{"compound": "CrB2", "space_group": "R-3m", "system": "no spin", "method": "r2SCAN", "K0 [GPa]": 298, "measured": "CrB2 (P6/mmm): bulk modulus = 240.2 GPa (single crystal, 300 K, rectangular parallelepiped resonance)"}
{"compound": "CsCoO₂", "space_group": "Cmcm, No. 63", "method": "r2SCAN+rVV10", "K0 [GPa]": 38}
{"compound": "LiScCl₂", "space_group": "P6₃/mmc, No. 194", "method": "r2SCAN", "K0 [GPa]": 51}
{"compound": "GdRh3H4", "space_group": "Pm-3n", "method": "r2SCAN", "K0 [GPa]": 165}
{"compound": "TmNiBeB", "space_group": "P2₁2₁2₁, No. 19", "method": "PBE", "K0 [GPa]": 128}
{"compound": "EuRhSb", "space_group": "Pnma, No. 62", "method": "r2SCAN", "K0 [GPa]": 91}
{"compound": "Li₂MgGeO₄", "space_group": "Imma, No. 74", "method": "r2SCAN", "K0 [GPa]": 134}
{"compound": "CsBiTe₄", "space_group": "P4/nbm, No. 125", "method": "r2SCAN+rVV10", "K0 [GPa]": 28}